Q: What does PBEsol give for a (110) film of ordered Cd0.5Zn0.5Te (with a thickness of about 9 Å)?
A: The electron affinity is 3.65 eV.

Q: What does rev-vdW-DF2 give for a sheet of boron nitride (BN) (space group Fmm2, No. 42) (4 layers thick)?
A: The electron affinity is 2.20 eV.
Measurements on BN (cubic, F-43m) find an electron affinity of -0.3 eV.

Task: estimate the rigid-ion Morse (force field) result for CoZn4O5 (space group Immm).
Answer: compression modulus 184 GPa

Task: estimate the PBE+D3(BJ) result for InGaSSe (space group P3m1, No. 156).
Answer: hole eff. mass (directional harmonic avg.) 0.247 m₀

Task: estimate the LDA result for B2NP (space group R3m, No. 160).
Answer: ΔHf -0.45 eV per atom

Q: What does PBEsol give for the (110) surface of Fe3PtPd2 (space group P4/mmm) (7.7 Å film)?
A: The electronic DOS in a window of about ±0.2 eV centered on the Fermi energy is 1.010 states/eV per atom, the spin polarization P close to the Fermi level is -65.42 % and the largest atomic spin magnetic moment is 3.278 μB.

Task: estimate the vdW-DF2 result for TaVO5 (space group P21/m, No. 11).
Answer: calculated min. direct gap 1.758 eV

Task: estimate the PBEsol result for the (11-20) surface of Si2GeSn (space group P3m1) (4.1 Å film, hydrogen-capped).
Answer: ionization energy 5.45 eV

Task: estimate the PET-OMat-S (machine-learned potential) result for antiperovskite La3AlC.
Answer: average volume per atom 28.1 Å³/atom

Q: What does LDA give for S-site As (As_S) in barium disulfide (BaS2) (space group C2/c, No. 15) (x_As = 25%) (remark: doubtful)?
A: The calculated maximum gap around the Fermi energy is 0.287 eV.
As measured, BaS2 (C2/c) has a band gap of 2.7 eV (film, 295 K, optical transmission).

Task: estimate the PBE result for Zr3Au4Pb2 (space group P-62m, No. 189).
Answer: electronic DOS in a window of about ±0.4 eV centered on the Fermi energy 0.475 states/eV per atom

Q: What does PBEsol give for a neutral Zr-on-Sn antisite (site 2 of 3) in Hf2ZrSn3N8 (space group P1) (28-atom cell)?
A: The average outward breathing displacement of the defect's nearest neighbours is 0.005 Å and the largest host-atom relaxation distance is 0.049 Å.

Task: estimate the PBE result for manganese(III) chloride (MnCl3) (space group P3212, No. 153) (remark: not the ground state).
Answer: calculated band gap 0.24 eV

Q: What does LDA give for a sheet of AuHO2 (space group Pmn21, No. 31) (number of layers: 1) (remark: doubtful)?
A: The electron affinity is 5.62 eV.

Task: estimate the optB88-vdW result for a neutral Ta vacancy in ScTaO4 (space group C2/c) (24-atom cell).
Answer: calculated maximum gap around the Fermi energy 2.853 eV and calculated energy gap between occupied and unoccupied states 0.000 eV

Q: What does PBE give for neutral antisite Pd on the Ga sublattice (Pd_Ga) (next to 3 Ga and 2 Pd) in LaPdGa6 (space group P4/mmm, No. 123) (supercell size: 32 atoms, reference: pure elements)?
A: The energy of formation is -0.36 eV.

Q: What does PET-OMat-S (machine-learned potential) give for Mg2Ir5NiB2 (space group P4/mbm)?
A: The average volume per atom is 12.9 Å³/atom.

Q: What does LDA give for Ta4C3 (space group R3m, No. 160)?
A: The electronic DOS in a window of about ±0.4 eV centered on the Fermi energy is 0.319 states/eV per atom.

Q: What does PBE give for the (110) surface of YCu (space group Pm-3m) (9.7 Å film)?
A: The calculated band gap is 0.00 eV.
As measured, bulk YCu (B2 (CsCl type), Pm-3m) has a band gap of 0 eV (a metal, no gap).

Q: What does TPSS give for Fe-site Cr (Cr_Fe) in LiFeP (space group P4/nmm, No. 129) (x_Cr = 12.5%)?
A: The electronic DOS in a window of about ±0.4 eV centered on the Fermi energy is 0.483 states/eV per atom, the spin polarization P close to the Fermi level is -27.59 %, the net spin magnetization integrated over the cell is 4.038 μB and the largest atomic spin magnetic moment is 1.381 μB.

Task: estimate the PBE+D3(BJ) result for the (100) face of petříčekite (copper diselenide) (7.5 Å thick film) (remark: doubtful: it includes the strain energy of another functional's geometry).
Answer: γ_surf 0.77 J/m^2

Task: estimate the PBEsol result for TaNb2CN2(010) surface (space group Imm2, No. 44) (8.8 Å thick film).
Answer: electronic DOS in a window of about ±0.2 eV centered on the Fermi energy 0.431 states/eV per atom

Task: estimate the revPBE result for the (110) surface of chalcopyrite AgInS2 (space group I-42d) (8.4 Å film).
Answer: ionization energy 5.75 eV

Task: estimate the HSE06@PBE result for SnO (space group Pmn21).
Answer: calculated band gap 2.00 eV
Experiment gives SnO (P4/nmm) a band gap of 0.7 eV (indirect, optical absorption).